| Compound | Symmetry | Theory | Volume [Å³/atom] | experimental value |
|---|---|---|---|---|
| trigonal C6N6Na2Pt | P-31m | SevenNet-l3i5+D3(BJ) (machine-learned potential) | 16.3 | - |
| tetragonal ScSiSm | I4/mmm | PET-OMat-S (machine-learned potential) | 23.8 | volume = 23.48 Å³/atom (diffraction) |
| monoclinic PSb3Si2Zn2 | C2 | HSE06 | 25.1 | - |
| tetragonal FePd8 | I4/mmm | r2SCAN | 14.7 | - |
| Mg4S3Te | P-4m2 | PBEsol | 24.9 | - |
| monoclinic CuFePd8Pt | Cm | EAM (force field) | 14.2 | - |
| Fe2Pt4Ni3 | C2/m | PET-OMat-S (machine-learned potential) | 12.9 | - |
| rhombohedral Co4Cu | R-3m | MEAM (force field) | 11.3 | - |
| In2Te3 | P-3m1 | rev-vdW-DF2 | 31.5 | In2Te3 (F-43m): volume = 35.18 Å³/atom (diffraction) |
| monoclinic Co4Hf8Sb3Sn | Cm | r2SCAN | 19.3 | - |
| tetragonal Al2AuLaPt | P4/nmm | PBEsol | 19.8 | - |
| rhombohedral AsF6Tl | R-3 | PBEsol | 15.6 | - |
| orthorhombic BN | Fmm2 | LDA | 8.6 | BN (F-43m): volume = 5.91 Å³/atom (diffraction) |
| orthorhombic Ca2NiPdSr6 | Amm2 | MACE-MPA-0 (machine-learned potential) | 43.4 | - |
| Mg6Sn2O | P-3m1 | SevenNet-l3i5 (machine-learned potential) | 19.0 | - |
| cubic CsI6NbRb | F-43m | PET-OMAD-S (machine-learned potential) | 39.6 | - |